Computed values

crystal, space group, system, functional, remark, result, expt.
ZrMoN₂, P4/mmm, in the unit cell of ZrHfN₂, DFT-PBEsol, -, θ_D^el 536.7 K, -
Mn₅FeSn₂, Amm2, pressure: 5 GPa, AM05, -, average DOS within approximately ±0.2 eV of the Fermi level 0.861 states/eV per atom; DOS spin polarization near E_F 32.59 %; highest spin magnetic moment among all atomic sites 1.674 μB, -
GeBiInTe₄, -, "ultrathin sheet, +1.2% uniaxial strain along the shortest lattice vector", MS2, doubtful, CBM depth below vacuum 5.07 eV, -
B2 RuAl, Pm-3m, +1% (001) biaxial strain, MACE-MPA-0 (machine-learned potential), -, energy difference ΔE with respect to the unstrained lattice 3.352 meV atom⁻¹; average of the two in-plane principal stresses (tension taken as positive) 3.874 GPa, -
B1 AlN, -, "-4.5% equibiaxial strain in (110), other strain components zero", DFT-PBE, -, energy difference ΔE with respect to the unstrained lattice 81.55 meV atom⁻¹; average of the two in-plane principal stresses (tension taken as positive) -37.67 GPa, -
SnZnO₂, P2₁/m, -, SevenNet-l3i5+D3(BJ) (machine-learned potential), -, enthalpy of formation -1.23 eV per atom, -
Mg₂TiGeO₆, R3, -, DFT-r2SCAN, -, mean atomic volume 9.9 Å^3/atom, -
YSc4GaN6, Cmmm, -1.6% biaxial strain in the (010) plane, PET-MAD-S 1.6 (machine-learned potential), -, mean atomic volume 11.4 Å^3/atom, -
Sb₂S₃, C2/m, +3% (001) biaxial strain, PBE+D3(BJ), doubtful, ε_∞ (isotropic average) 13.82; polarization-averaged long-wavelength refractive index 3.718, "unstrained Sb2S3 (Pnma): electronic permittivity = 9.5 (along c, 320 K, infrared reflectance), refractive index = 3.308 (at 1550 nm, crystalline state, ellipsometry)"
Ni8CO, P4/mmm, no spin, DFT-PBEsol, -, average DOS within approximately ±0.2 eV of the Fermi level 1.524 states/eV per atom; ΔE relative to the ferromagnetic (FM) start 7.53 meV per Ni atom, -
InTe, Fm-3m, -, DFT-r2SCAN, -, mean atomic volume 30.2 Å^3/atom, volume = 29.22 Å³/atom (diffraction)
La₂ZnSiO₆, P4/mmm, -, MACE-MPA-0+D3(BJ) (machine-learned potential), -, elastic modulus C44 76.78 GPa; Poisson's ratio (Voigt–Reuss–Hill average) 0.284; longitudinal acoustic velocity (polycrystalline average) 6.707 km/s; polycrystalline transverse sound velocity 3.685 km/s; θ_D^el 545.2 K, -